DFT results

| Formula | Space group | System | Method | Remark | Result | experimental value |
|---|---|---|---|---|---|---|
| Cu3Ti-type Cu3Sn | - | (001)-plane biaxial strain: +0.8% | DFT (r2SCAN) | - | unit-cell edge length a 4.315 Å; lattice parameter b 5.521 Å; c-axis lattice parameter 4.739 Å; theoretical density 9.101 g cm⁻³; mean distance to the closest neighbouring atom 2.612 Å; shortest bond length from Sn to its first coordination sphere 2.712 Å | Cu3Sn (Pmmn): a = 4.32, b = 5.49, c = 4.74 Å (diffraction, on the paper's own axes); unstrained Cu3Sn (orthorhombic Cu3Ti type, Pmmn): density = 8.9 g/cm³ |
| monoclinic AlGe3C3N | Pm | - | DFT (PBEsol) | - | bulk elastic modulus 186 GPa | - |
| Sr3Ti2SnO9 | P-3m1 | -1.2% uniaxial strain along [11-20] | DFT (r2SCAN) | - | static ε_r 83.8 | - |
| cubic Co3PtN | Pm-3m | (001)-plane biaxial strain: -2% | hybrid DFT (HSE06) | - | lowest zone-centre optic mode frequency (negative when imaginary) 139.2 cm⁻¹ | - |
| hexagonal FeGe | P6/mmm | -1.2% uniaxial strain along [1-100] | r²SCAN+rVV10 | - | V/N 14.5 Å3/atom | unstrained FeGe (P213): volume = 12.89 Å³/atom (diffraction) |
| V6InSb | Pm-3 | - | hybrid DFT (HSE06) | without LO-TO splitting | highest phonon wavenumber at q = 0 (without LO–TO splitting) 264 cm⁻¹ | - |
| rhombohedral KLuO2 | R3m | - | DFT (PBEsol) | doubtful | hole effective mass (harmonic mean over directions) 1.109 m0 | - |
| cubic LiScNiSi | F-43m | (001)-plane biaxial strain: +1.2% | rev-vdW-DF2 | - | lowest zone-centre optic mode frequency (negative when imaginary) 201.7 cm⁻¹ | - |
| rhombohedral In3Ga2P3Bi2 | R3m | - | MACE-MPA-0 (machine-learned potential) | - | elastic modulus C11 48.64 GPa; elastic modulus C12 23.82 GPa; elastic modulus C13 19.52 GPa; elastic modulus C33 48.12 GPa; elastic modulus C44 -1.18 GPa | - |
| monoclinic NiC2N2SeS | Cm | +3% strain applied along the [010] axis | TASK | - | largest on-site spin moment 1.477 μ_B | - |
| tetragonal AlRh | I41/amd | constrained to the AlCu lattice | DFT (r2SCAN) | doubtful | ρ_0λ along c 7.113 10⁻¹⁶ Ω m² | - |
| tetragonal Na2HOCl | P4mm | - | rVV10 | without LO-TO splitting | highest phonon wavenumber at q = 0 (without LO–TO splitting) 3618 cm⁻¹ | - |